Crystal & Symmetry & measured & Theory & Remark & Result \\
\hline
CaMg$_2$N$_2$ (calcium magnesium nitride) & P$\bar{3}$m1 & band gap = 3.2 eV (trigonal P-3m1, powder, 300 K, diffuse reflectance) & HSE06 & - & theoretical smallest valence-to-conduction band separation at the same k-point 3.30 eV \\
RaAl4O7 & Pnma & - & HSE06 & - & theoretical smallest valence-to-conduction band separation at the same k-point 5.89 eV; theoretical energy gap including spin-orbit interaction 5.80 eV \\
BaTm$_2$NiO$_5$ & Immm & - & r²SCAN+U & 4f levels left out & theoretical smallest valence-to-conduction band separation at the same k-point 3.24 eV \\
SbSeI (antimony selenoiodide) & Pnma & density = 5.88 g/cm³ (298 K, X-ray) & HSE06+D3 & - & theoretical smallest valence-to-conduction band separation at the same k-point 2.03 eV; mass density 6.15 g/cm³; energy relative to the most stable decomposition products -47 meV atom⁻¹ \\
Ga$_2$MoO$_6$ & P4$_2$/mnm & - & HSE06 & - & theoretical smallest valence-to-conduction band separation at the same k-point 2.10 eV; theoretical energy gap including spin-orbit interaction 2.10 eV; mass density 5.95 g/cm³; energy relative to the most stable decomposition products 123 meV atom⁻¹ \\
FeAs$_4$ & P2$_1$/c & - & HSE06 & - & theoretical smallest valence-to-conduction band separation at the same k-point 1.62 eV \\
In2TeO6 & P321 & - & HSE06 & - & theoretical smallest valence-to-conduction band separation at the same k-point 3.20 eV \\
YBO$_3$ (yttrium borate) & R$\bar{3}$c & - & HSE06 & - & theoretical smallest valence-to-conduction band separation at the same k-point 7.06 eV; mass density 4.14 g/cm³; energy relative to the most stable decomposition products 35 meV atom⁻¹ \\
CaHgO$_2$ & R$\bar{3}$m & - & r²SCANh & - & theoretical smallest valence-to-conduction band separation at the same k-point 4.09 eV; theoretical energy gap including spin-orbit interaction 3.59 eV; mass density 6.59 g/cm³; energy relative to the most stable decomposition products -111 meV atom⁻¹ \\
RaAl$_2$O$_4$ & P6$_3$22 & - & HSE06 & - & theoretical smallest valence-to-conduction band separation at the same k-point 5.49 eV \\
Ca$_6$TeS$_5$ & C2/m & - & HSE06 & - & theoretical smallest valence-to-conduction band separation at the same k-point 3.47 eV; theoretical energy gap including spin-orbit interaction 2.87 eV; mass density 2.97 g/cm³; energy relative to the most stable decomposition products 40 meV atom⁻¹ \\
Ag$_2$GaBO$_4$ & I$\bar{4}$ & - & HSE06 & - & theoretical smallest valence-to-conduction band separation at the same k-point 2.45 eV; mass density 6.62 g/cm³; energy relative to the most stable decomposition products 71 meV atom⁻¹ \\
Ag1 Cs2 F6 Ga1 & No. 166 & - & HSE06+D3 & - & theoretical smallest valence-to-conduction band separation at the same k-point 4.97 eV; mass density 5.19 g/cm³; energy relative to the most stable decomposition products 14 meV atom⁻¹ \\
MgGa$_2$SnAs$_4$ & I$\bar{4}$2m & - & HSEsol & - & theoretical smallest valence-to-conduction band separation at the same k-point 1.14 eV; theoretical energy gap including spin-orbit interaction 1.02 eV; mass density 4.92 g/cm³; energy relative to the most stable decomposition products 24 meV atom⁻¹ \\
Ag3 Au1 Te2 & No. 214 & band gap = 0.58 eV (cubic petzite, powder, 300 K, UV-Vis-NIR diffuse reflectance) & HSE06 & - & theoretical smallest valence-to-conduction band separation at the same k-point 0.59 eV \\
Mg$_2$HgZn$_2$Se$_5$ & Cmc2$_1$ & - & HSE06 & - & theoretical smallest valence-to-conduction band separation at the same k-point 2.22 eV \\
Li$_2$Sn$_2$S$_3$ & C2/m & - & HSE06 & - & theoretical smallest valence-to-conduction band separation at the same k-point 1.57 eV \\
BaAlSi$_5$O$_2$N$_7$ & P1 & - & HSE06 & - & theoretical smallest valence-to-conduction band separation at the same k-point 5.76 eV; mass density 3.69 g/cm³; energy relative to the most stable decomposition products -7 meV atom⁻¹ \\
Ag$_2$SiP$_2$ & I$\bar{4}$2d & - & HSE06 & - & theoretical smallest valence-to-conduction band separation at the same k-point 0.70 eV; mass density 5.52 g/cm³; energy relative to the most stable decomposition products -33 meV atom⁻¹ \\
Mg$_4$ZnSe$_5$ & Cmc2$_1$ & - & HSE06 & - & theoretical smallest valence-to-conduction band separation at the same k-point 3.40 eV \\
Cu$_2$ZnGeSe$_2$S$_2$ & C2 & Cu2ZnGeSe2S2 (alloy, I-4): band gap = 1.69 eV (film, external quantum efficiency edge) & HSE06+D3 & - & theoretical smallest valence-to-conduction band separation at the same k-point 1.73 eV; mass density 5.17 g/cm³; energy relative to the most stable decomposition products 4 meV atom⁻¹ \\
Sr$_6$Nb$_2$O$_{11}$ & P1 & - & HSE06 & - & theoretical smallest valence-to-conduction band separation at the same k-point 5.19 eV; mass density 5.05 g/cm³; energy relative to the most stable decomposition products 0 meV atom⁻¹ \\
SrZrN$_2$ & R$\bar{3}$m & - & HSE06 & - & theoretical smallest valence-to-conduction band separation at the same k-point 1.73 eV \\
CuMg$_2$AlSe$_4$ & I$\bar{4}$ & - & HSE06 & - & theoretical smallest valence-to-conduction band separation at the same k-point 2.68 eV; mass density 3.92 g/cm³; energy relative to the most stable decomposition products 12 meV atom⁻¹ \\
BaCd(CO$_3$)$_2$ & R$\bar{3}$ & - & HSE06 & - & theoretical smallest valence-to-conduction band separation at the same k-point 5.71 eV \\
Sr$_2$PdO$_3$ & Immm & density = 6.06 g/cm³ (X-ray density, X-ray powder diffraction) & HSE06 & - & theoretical smallest valence-to-conduction band separation at the same k-point 2.36 eV; theoretical energy gap including spin-orbit interaction 2.07 eV; mass density 6.08 g/cm³; energy relative to the most stable decomposition products -37 meV atom⁻¹ \\
K$_4$Fe$_2$O$_5$ & P2$_1$/c & - & HSE06 & - & theoretical smallest valence-to-conduction band separation at the same k-point 4.20 eV \\
pyrochlore cadmium pyrotantalate & - & - & HSE06 & - & theoretical smallest valence-to-conduction band separation at the same k-point 4.11 eV; mass density 8.27 g/cm³; energy relative to the most stable decomposition products -24 meV atom⁻¹ \\
K$_4$Hf$_5$O$_{12}$ & P$\bar{3}$m1 & - & HSE06 & - & theoretical smallest valence-to-conduction band separation at the same k-point 4.73 eV; theoretical energy gap including spin-orbit interaction 4.73 eV \\
double perovskite Gd$_2$ZnTiO$_6$ & - & band gap = 3.8 eV (powder, diffuse reflectance) & r²SCAN+U & - & theoretical smallest valence-to-conduction band separation at the same k-point 3.58 eV; theoretical energy gap including spin-orbit interaction 3.57 eV \\
Sb$_3$S$_4$Cl & C2/m & - & HSE06 & - & theoretical smallest valence-to-conduction band separation at the same k-point 1.88 eV; theoretical energy gap including spin-orbit interaction 1.84 eV; mass density 3.71 g/cm³; energy relative to the most stable decomposition products 44 meV atom⁻¹ \\
HgGaSbTe & R3m & - & HSE06 & - & theoretical smallest valence-to-conduction band separation at the same k-point 0.23 eV \\